According to TPSS, the (10-11) surface of trigonal Te (space group #152) (5.3 Å thick film) has an electron work function of 5.08 eV. In the lab, Te (P3121) shows a work function of 4.8 eV (photoelectric). According to PBE+D3(BJ), a 2D sheet of alpha-V2O5 (1-layer slab) has a cleavage energy Ecl of 0.41 J/m2. At the PBE level, a neutral missing nitrogen atom (next to 3 Si) in GeSi5N8 (space group #82) (28-atom host supercell, chemical potentials taken from the elemental phases) (remark: doubtful) shows a defect formation energy of 4.99 eV. According to MACE-MPA-0 (machine-learned potential), the (10-10) surface of Na2Li4InSb (space group R-3m) (5.6 Å film) has a surface energy per unit area of 0.45 J/m2. At the PET-OMat-S (machine-learned potential) level, a silicon-on-gallium substitution in GaP (1 out of 16) shows a substitutional energy of 0.68 eV. According to LDA, the (0001) surface of Cu3Sn (space group #194) (6.4 Å thick film) (remark: doubtful: it includes the strain energy of another functional's geometry) has a surface energy per unit area of 1.33 J/m2. According to PBE, CsPbI3 (space group P4/mbm) has an atomic volume of 50.8 A^3/atom. Experiment gives CsPbI3 (Pnma) a volume of 44.51 Å³/atom (295 K, diffraction). According to PBEsol, a nitrogen-on-oxygen substitution (site 1 of 3) in HfTi3O8 (space group #21) (1 out of 24) has a lattice constant a of 5.407 Å, a b-axis lattice constant of 9.828 Å, a c-axis lattice parameter of 5.416 Å, a mean distance between the dopant and its 3 nearest neighbours of 2.049 Å and a relative change in volume per atom of 0.289 %. According to optB88-vdW, the (110) surface of B2 PdAl (space group Pm-3m) (10.8 Å film) has an electronic DOS in a window of about ±0.2 eV centered on the Fermi energy of 0.329 states/eV per atom. According to PET-OMAD-S (machine-learned potential), Zn substituting for Al (next to 6 Al, 3 Nb and 3 Ti) in TiNb3Al2C2 (space group P3m1) (1 in 8) has a substitutional energy of 0.66 eV. At the HSE06@PBE level, a 2D sheet of Ga6Te3Se2S shows a theoretical band gap of 1.83 eV. According to PBE, the (10-11) surface of brizziite (NaSbO3) (4.5 Å thick film) has a CBM depth below vacuum of 4.05 eV. According to r2SCAN, neutral yttrium on the tantalum site in M'-YTaO4 (space group #13) (24-atom simulation cell) has a total spin moment per cell of 2 μB and a largest local spin magnetic moment μ_spin of 0.527 μB. At the LDA level, an indium-on-zirconium substitution in ZrNbO4 (space group #115) (1 out of 4) (remark: doubtful: it includes the strain energy of another functional's geometry) shows a substitutional energy of 4.67 eV. At the PBEsol level, the (010) surface of YCN (space group C2/m) (7.4 Å film) shows a CBM depth below vacuum of 2.73 eV. According to r2SCANh, the (001) surface of monoclinic InGaO3 (17.7 Å thick film) has a CBM depth below vacuum of 5.44 eV.